Computed values

formula  space group  system  theory  V/N [Å^3/atom]  observed
calcium aluminum hafnium oxide CaAl2HfO6  R32, rhombohedral  at 7.5 GPa  DFT (r2SCAN)  9.4  -
MoTiGe2Si2  C2, monoclinic  -1.2% biaxial strain in the (100) plane  PET-OMat-S (machine-learned potential)  14.5  -
2H-indium arsenide  -  -  DFT (PBE)  29.5  InAs (F-43m): volume 27.79 Å³/atom (diffraction)
sodium strontium tantalum oxide NaSrTa2O6  Cmmm, orthorhombic  -1% biaxial strain in the (001) plane  DFT (PBEsol)  12.3  -